Simulation summary

Hf<sub>2</sub>Ir<sub>2</sub>CoNiAl<sub>2</sub> (#115) was studied in PET-OMat-S (machine-learned potential), where its elastic constant C44 equals 76.97 GPa and its Poisson's ratio (Hill average) equals 0.374.
A neutral Ir vacancy defect (site 2 of 2) in Mg<sub>3</sub>Ir<sub>2</sub>ZnSi<sub>2</sub> (#156) (32-atom cell) was studied in TM (remark: doubtful), where its density of states within about 0.4 eV of the Fermi level equals 0.190 states/eV per atom.
Ge incorporated on the In sublattice (site 1 of 3) in Sc<sub>2</sub>In<sub>3</sub>GaN<sub>6</sub> (#156) (1 in 9) was studied in r²SCAN, where its substitution energy equals 1.5 eV.
Within r²SCAN, the (001) surface of GdBi (Fm-3m) (12.6 Å film) (remark: doubtful) is found to have a density of states within about 0.2 eV of the Fermi level of 0.094 states/eV per atom and a spin polarisation near the Fermi level of 61.62 %.
Ba<sub>3</sub>FeO<sub>4</sub> (#167) was studied in HSE06, where its theoretical widest gap near the Fermi level equals 3.195 eV, its theoretical gap between filled and empty levels equals 3.195 eV and its largest spin moment on one atom equals 3.339 μB.
P substituting for S in Ag4TeO4S (P213) (1 in 4) was studied in r²SCAN, where its substitution energy equals -2.0 eV.
In<sub>4</sub>GaAs<sub>5</sub> (#160) was studied in PBEsol (remark: without LO-TO splitting), where its top optical phonon equals 245 cm-1. In experiments on In0.8Ga0.2As (alloy, F-43m), the highest zone-centre phonon is 250 cm⁻¹ (far-infrared reflectivity).
a (101)-oriented Ti<sub>3</sub>Sb surface (#140) (7.0 Å film) was studied in MS-PBEl, where its density of states within about 0.2 eV of the Fermi level equals 1.083 states/eV per atom.
V3WC4 (Fmm2) was studied in r2SCAN-L (remark: doubtful: it includes the strain energy of another functional's geometry), where its energy of formation equals -0.2 eV/atom.
Rb<sub>4</sub>PbBr<sub>6</sub> (#167) was studied in r²SCAN, where its lattice constant a equals 13.39 Å and its lattice constant c equals 16.56 Å. In the lab, it shows a = 13.329, c = 16.478 Å (diffraction).
a (10-10)-oriented Pd<sub>2</sub>NiSb<sub>6</sub> surface (#162) (11.4 Å film) was studied in r2SCAN+rVV10, where its work function equals 4.7 eV.
Within DD-RSH-CAM, zincblende SiGe is found to have a theoretical widest gap near the Fermi level of 1.039 eV and a theoretical gap between filled and empty levels of 1.039 eV. As measured, Si0.5Ge0.5 (alloy, amorphous) has an optical gap of 1.45 eV (film, hydrogenated a-Si,Ge:H, about 50 at.% Ge, glow discharge, Tauc plot).
Cd incorporated on the Ge sublattice (site 2 of 3) in calcium metagermanate wollastonite (#2) (1 in 6) was studied in r²SCAN, where its net spin moment of the cell equals 2 μB.
a (100)-oriented BaAg<sub>2</sub>GeS<sub>4</sub> surface (#23) (10.0 Å film) was studied in optB86b-vdW (remark: doubtful: a label or description may not fit the structure that was computed), where its electron affinity equals 4.2 eV.
Within r²SCAN, Sn incorporated on the S sublattice (site 7 of 7) in Ag<sub>4</sub>CdGe<sub>2</sub>S<sub>7</sub> (#9) (1 in 14) is found to have a theoretical widest gap near the Fermi level of 0.850 eV and a theoretical gap between filled and empty levels of 0.850 eV.
In incorporated on the Ti sublattice in CaTiGeO<sub>5</sub> (#15) (1 in 4) was studied in r²SCAN, where its lattice constant a equals 6.689 Å, its lattice constant b equals 8.983 Å, its lattice constant c equals 7.268 Å, its mean distance from the doped site to its 6 nearest neighbours equals 2.129 Å and its change in volume per atom equals 2.963 %.
Within r2SCAN+rVV10, Sb incorporated on the In sublattice in AuIn<sub>2</sub> (#225) (1 in 16) is found to have a density of states within about 0.4 eV of the Fermi level of 0.315 states/eV per atom.
Within r²SCAN, a (001)-oriented MnCoPt<sub>2</sub>Ni<sub>2</sub> surface (#10) (19.0 Å film) is found to have a density of states within about 0.2 eV of the Fermi level of 0.606 states/eV per atom, a spin polarisation near the Fermi level of -41.62 % and a largest spin moment on one atom of 3.816 μB.
Within r²SCAN, Ba incorporated on the Fr sublattice in Fr<sub>2</sub>LiAlF<sub>6</sub> (#164) (1 in 6) (remark: doubtful) is found to have a change in volume per atom of 4.262 %.
a (11-20)-oriented ScCrAs<sub>2</sub> surface (#166) (7.5 Å film) was studied in LDA, where its net moment equals 0.7 μB/atom.
A neutral Au vacancy defect (next to 4 Al, 6 Au, 1 Mg and 3 Sc) in MgScAu<sub>4</sub>Al<sub>2</sub> (#166) (32-atom cell) was studied in HSE06, where its density of states within about 0.4 eV of the Fermi level equals 0.308 states/eV per atom.
Within PBEsol, La incorporated on the Zr sublattice (site 1 of 2) in BaSr<sub>3</sub>Zr<sub>4</sub>O<sub>12</sub> (#6) (1 in 8) (remark: doubtful) is found to have a substitution energy of 4.2 eV.
Within PBEsol, a neutral Hg vacancy defect (site 1 of 3) in Hg<sub>3</sub>Zn<sub>5</sub>S<sub>8</sub> (#6) (32-atom cell, from the pure elements) is found to have a defect formation energy of 2.5 eV.
Within PBEsol, Rb<sub>4</sub>Hg<sub>2</sub>O (#12) is found to have a lowest optical phonon at the zone centre (negative if imaginary) of 29.40 cm⁻¹.
Within HISS, a (100)-oriented La<sub>2</sub>Ir<sub>2</sub>Pt<sub>2</sub>P<sub>3</sub> surface (#119) (4.1 Å film) is found to have a theoretical band gap of 0.0 eV.
Within r²SCAN, a neutral Pt vacancy defect (next to 4 Co, 3 Fe and 5 Pt) in FeCoPt<sub>2</sub> (#8) (36-atom cell) (remark: doubtful: this method may have relaxed the cell to another structure than the given one) is found to have a density of states within about 0.4 eV of the Fermi level of 0.605 states/eV per atom, a spin polarisation near the Fermi level of -52.92 %, a net spin moment of the cell of 53.16 μB and a largest spin moment on one atom of 3.320 μB.
Vanadium incorporated on the Ti sublattice in Heusler TiCu<sub>2</sub>Al (1 in 8) was studied in r²SCAN, where its substitution energy equals 1.0 eV.
Within HSE06, a (100)-oriented Mg<sub>2</sub>Cd<sub>3</sub>S<sub>5</sub> surface (#119) (6.1 Å film) is found to have a theoretical smallest direct gap of 3.067 eV.
A neutral Ca vacancy in Ba2CaAg2S4 (C2/m) (36-atom cell, from the pure elements) was studied in r²SCAN (remark: doubtful: it includes the strain energy of another functional's geometry), where its defect formation energy equals 6.5 eV.
Within PET-MAD-S 1.6 (machine-learned potential), a neutral Pb antisite on the Se site (site 2 of 2) in Pb<sub>4</sub>Se<sub>3</sub>Te (#139) (40-atom cell, from the pure elements) is found to have a defect formation energy of 2.5 eV.
Within SevenNet-l3i5 (machine-learned potential), a neutral Nb vacancy defect (site 2 of 5) in Nb<sub>11</sub>Mo (#12) (36-atom cell, Mo-rich) is found to have a defect formation energy of 2.7 eV.
Ru substituting for Zn in ZnTe (F-43m) (1 in 16) was studied in PET-OMat-S (machine-learned potential), where its substitution energy equals 2.9 eV.